We ran HSE12s on CaMg2Cd2 (I4/mmm) (remark: without LO-TO splitting) and found that its ω_max(Γ) is 235 cm^-1.

When NaLaTe₂ (R-3m, #166) is calculated with r2SCAN+D3(BJ), the atomic volume is 34.0 Å3/atom.

We ran DFT-r2SCAN on ordered W₀.₇₅Mo₀.₂₅Ta₂ (Immm, #71) and found that its DOS near EF (about ±0.4 eV) is 0.921 states/eV per atom.

We ran DFT-HSE06 on InSnI₂Br (Cm, #8) and found that its maximum zone-centre vibrational frequency of the computational cell is 166.2 cm^-1 and its enthalpy of mixing ΔH_mix from the C2/m end members InSnI₃ and InSnBr₃ is 3.366 meV/atom.

When MgCu4In (F-43m) is calculated with WC (remark: without LO-TO splitting), the ω_max(Γ) is 336 cm^-1.

We ran rev-vdW-DF2 on TiWMo₂Si₈ (P4/mmm, #123) and found that its DOS near EF (about ±0.4 eV) is 0.244 states/eV per atom.

When FeIr3 (I4/mmm) is calculated with OFR2, the DOS near EF (about ±0.2 eV) is 0.885 states/eV per atom, the Fermi velocity averaged over the Fermi surface is 3.912 10⁵ m/s, the DOS spin polarization near EF is 9.83 % and the largest local spin magnetic moment μ_spin is 2.852 μB.

When V₂Cu₃Ir₃ (P-6m2, #187) is calculated with DFT-r2SCAN, the atomic volume is 13.0 Å3/atom.

When Sr2SeTe (R-3m) is calculated with DD-RSH-CAM, the theoretical Eg (direct) is 3.616 eV.

When AlB2-type VB2 (P6/mmm) (+3% shear strain between [0001] and [1-100]) is calculated with DFT-r2SCAN (remark: without LO-TO splitting), the ω_max(Γ) is 937 cm^-1.

When RbZnAs (P4/nmm, #129) (at the lattice parameters of KZnAs) is calculated with DFT-HSE06, the theoretical VBM–CBM gap is 0.58 eV.

We ran PET-MAD-S 1.6 (machine-learned potential) on Al₇P₆As (R3m, #160) and found that its elastic stiffness coefficient c44 is 40.85 GPa, its Hill-averaged Poisson ratio is 0.253, its Vickers hardness HV from an empirical formula is 6.982 GPa, its aggregate compressional wave velocity VP is 7.389 km/s, its polycrystalline transverse sound velocity is 4.251 km/s and its elastic Debye temperature θD is 510.7 K.

When ZrTa₃B₄ (Pmm2, #25) is calculated with GAM (remark: doubtful: it includes the strain energy of another functional's geometry), the ΔEf is -0.96 eV/atom.

When Ni₃In (I4/mmm, #139) is calculated with DFT-PBEsol, the DOS near EF (about ±0.2 eV) is 1.378 states/eV per atom, the Fermi velocity averaged over the Fermi surface is 1.866 10⁵ m/s, the G_Hill is 57.39 GPa, the Young's modulus (Voigt–Reuss–Hill average) is 155.6 GPa, the elastic stiffness coefficient c11 is 233.2 GPa and the elastic stiffness coefficient c12 is 136.1 GPa.

When ordered Hf₀.₅Ti₁.₅Si (P-3m1, #164) is calculated with MACE-MPA-0 (machine-learned potential), the bulk modulus B0 is 155 GPa.

We ran SevenNet-0 (machine-learned potential) on ScCu₄In (F-43m, #216) and found that its atomic volume is 14.8 Å3/atom.

When In₂Te (C2/m, #12) ((001) biaxial strain, ε = -1.5%) is calculated with DFT (LDA), the atomic volume is 28.0 Å3/atom.

Experimentally, unstrained MnPd (P4/mmm) has a volume of 14.84 Å³/atom (diffraction). When L10 MnPd (P4/mmm) (-2.25% uniaxial strain along [110]) is calculated with DFT-HSE06, the atomic volume is 15.4 Å3/atom.

Experiment gives WP2 (Cmc21) a volume of 14.64 Å³/atom (diffraction). We ran MS0 on tungsten diphosphide (Immm, #71) and found that its atomic volume is 14.8 Å3/atom.

When Ru₂Si (I4/mmm, #139) (at the lattice parameters of Pt₂Si) is calculated with DFT-PBEsol, the lowest zone-centre optic mode frequency (negative when imaginary) is 136.1 cm^-1.

When LaGeN₂F (Cmcm, #63) (uniaxial strain ε = -2.4% along [100]) is calculated with mBJ, the theoretical Eg (direct) is 2.603 eV.

When ordered GaSb₀.₇₅P₀.₂₅ (P-43m, #215) is calculated with r2SCAN+rVV10, the atomic volume is 26.2 Å3/atom.

We ran DFT-PBEsol on Cs₂MgI₂Cl₂ (I4/mmm, #139) (uniaxial strain ε = -2.25% along [100]) and found that its strain energy is 1.384 meV/atom and its uniaxial stress (+ tensile, − compressive) is -0.538 GPa.

We ran DFT-HSE06 on inverse spinel magnesium orthotitanate (Imma, #74) and found that its atomic volume is 10.7 Å3/atom.

When Sb₄Se₄I₃Cl (Cm, #8) is calculated with HSE06+D3(BJ), the theoretical Eg (direct) is 1.131 eV.

We ran AM05 on Cu₂PbSTeSe (P2₁, #4) and found that its DOS near EF (about ±0.4 eV) is 0.684 states/eV per atom.

We ran HISS+SOC on Ag2HgSiS2Se2 (Fmm2) and found that its theoretical Eg (direct) is 1.795 eV and its harmonic mean of the directional hole effective masses is 0.673 m_0.

We ran MS2 on In2Al2N3As (Cmm2) (at 4.5 GPa) and found that its atomic volume is 14.9 Å3/atom.

We ran DFT-PBEsol on Y₂Zn₆Sn (P-3m1, #164) and found that its ΔEf is -0.34 eV/atom.

When SrRu₂GeAs (I4mm, #107) is calculated with DFT (LDA), the atomic volume is 18.3 Å3/atom.

We ran r2SCAN+D4 on AgCuIn₂S₂Te₂ (C2, #5) and found that its atomic volume is 26.8 Å3/atom.

When Cu₂CdSiTe₃S (Cm, #8) is calculated with MACE-MPA-0+D3(BJ) (machine-learned potential), the atomic volume is 25.3 Å3/atom.